Formula & Symmetry & Method & Result & measured \\
\hline
PdAlO2 & R-3m & DFT (PBE) & average volume per atom 10.7 Å³ per atom & - \\
Na2Se2 & P63/mmc & r²SCAN+rVV10 & formation energy from the elements -0.99 eV/atom & formation enthalpy = -193.9 kJ/mol for NaSe (reaction calorimetry in liquid ammonia) \\
CuSi2P3 & Cc & r²SCAN+rVV10 & computed smallest direct gap 0.49 eV & - \\
RbAsF6 & R-3 & r²SCAN+rVV10 & magnetic moment 0.00 μ_B/atom & - \\